Compound  Symmetry  System  Method  Remark  Result  measured
YHfGa6  P4/mmm  -  rev-vdW-DF2  -  magnetic moment 0.0 μB/atom  -
Sb2Te2S  R-3m  -  rev-vdW-DF2  -  volume 30 Å³ per atom  -
Rh4SrSi3  P4/mmm  -  r²SCAN  -  modulus of rigidity 66 GPa; Young's modulus E 163 GPa  -
C14 Fe2Sc  -  (0001) surface  r²SCAN  -  workfunction 3.1 eV  -
2H delafossite cuprous ferrite  -  -  r²SCAN  -  volume 11 Å³ per atom  volume = 11.42 Å³/atom (diffraction)
monocalcium aluminate (CaAl2O4)  P2_1/m  -  r²SCAN, harmonic  -  r2SCAN frequency of the lowest optical mode at Γ (negative values denote imaginary frequencies) 157 1/cm; highest zone-centre mode frequency from r²SCAN, neglecting LO–TO splitting 756 1/cm; lowest phonon frequency at cell-doubling wave vectors from r2SCAN (negative values denote imaginary modes) 76 1/cm; largest imaginary phonon frequency (r2SCAN, given as negative, 0 if none) 0 1/cm; upper limit of the r2SCAN phonon spectrum 843 1/cm; average phonon frequency (r2SCAN) 444 1/cm  -
PbTe3  P4/mmm  -  r²SCAN+rVV10  -  enthalpy of formation -0.2 eV/atom  -
Bi3O3S  R-3  -  r²SCAN  -  lowest Drude plasma frequency in any crystal direction 1.56 eV; ħω_p (largest principal component) 1.84 eV; plasma frequency along the a axis 1.84 eV; ωp (E ∥ b) 1.84 eV; ħω_p,c 1.56 eV; Fermi velocity (RMS average) 3.03 10⁵ m/s  -
Al2Fe8Ge  C2/m  -  r²SCAN  -  maximum magnetic moment on an individual atom 2.72 μ_B; spontaneous magnetization 1.73 T; abs(P(EF)) 33 %; energy change from FM to the most stable non-FM ordering 51 meV per magnetic atom  -
gallium monoxide (GaO)  Imm2  -  HSE06  -  computed band gap Eg 2.8 eV  -
Ga3Co6Mn6Ge  R-3m  (11-23) surface  r²SCAN  -  specific surface energy 2.0 J m⁻²  -
Ir3Fe13  P4/mmm  -  phonons alone in PBEsol, with the spins held in order, at 300 K  -  electron mean free path due to electron-phonon scattering at 300 K 7.4 nm; ρph(300 K) 15.97 μΩ·cm  -
GaScO3  P6_3cm  -  HSE06, on the structure from r²SCAN  -  high-frequency dielectric constant (HSE06) 3.88  -
spinel magnesium orthogermanate  -  -  HSE06  -  computed band gap Eg 5.2 eV  Mg2GeO4 (spinel, Fd-3m): optical gap = 5.1 eV (film, spectroscopic ellipsometry)
In5As3S3  Pmm2  -  r²SCAN  -  B0 35 GPa  -
zinc indium selenide (ZnIn2Se4)  P-3m1  -  HSE06+D3  -  computed band gap Eg 0.9 eV  ZnIn2Se4 (phase not stated): band gap = 1.82 eV (one of three discrepant reported values)
HgMgGe2P4  I-4  -  HSE06  -  computed minimum direct band gap 1.77 eV; computed Eg (with SOC) 1.75 eV  -
Bi2Mg4O9  P-3c1  -  Boltzmann equation in the hybrid HSE06  -  ratio of coherences' conductivity κC to total lattice thermal conductivity at 300 K (Boltzmann equation, HSE06) 5.57 %; ratio of κL along the most conductive direction to that along the least conductive at 300 K (Boltzmann transport, HSE06) 1.19; phonon thermal conductivity κph in the direction where it is lowest, from the Boltzmann equation with HSE06 at 300 K 6.93 W/m-K; mean relative phonon linewidth at 300 K (BTE, HSE06) 1.51 %; orientation-averaged phonon thermal conductivity at 300 K calculated with the HSE06 hybrid functional 7.38 W/m-K  -
SnKO2  P-1  -  r²SCAN+rVV10  -  magnetic moment 0.0 μB/atom  -
ilmenite-type magnesium metastannate  R-3  wavelength: 213, thickness: 1200, diameter: 40, bias: 3, gap: HSE06, bands: semilocal, electron mobility: 85  AMSET (on r²SCAN's bands)  with an input set by hand  mobility μp of holes in the photodiode material 8.8 cm²/(V s)  -
ScAlN2  Pmc21  -  HSE06  -  computed band gap Eg 4.3 eV  -
AlZn2CuTe4  I-42m  -  an optimally tuned hybrid with spin-orbit coupling  -  computed band gap Eg 2.4 eV  -
MgSrGe  Pnma  (101) surface  r²SCAN  -  specific surface energy 0.7 J m⁻²  -
In2BaSb4  Pnma  -  Boltzmann equation in r²SCAN+rVV10  -  off-diagonal fraction κOD/κL at 300 K (BTE, r2SCAN) 11.65 %; r2SCAN Boltzmann-transport lattice thermal conductivity anisotropy (highest/lowest direction) at 300 K 2.58; 300 K lattice thermal conductivity (LTC) in the lowest-κ direction from r2SCAN Boltzmann transport calculations 0.62 W/m-K; mean relative spectral width of the phonon modes at 300 K from Boltzmann transport theory at the r²SCAN level 1.81 %; average lattice thermal conductivity at 300 K from the Boltzmann transport equation with r2SCAN 1.03 W/m-K  thermal conductivity = 1.7 W/(m K) (298 K, total, ingot sample, p-type)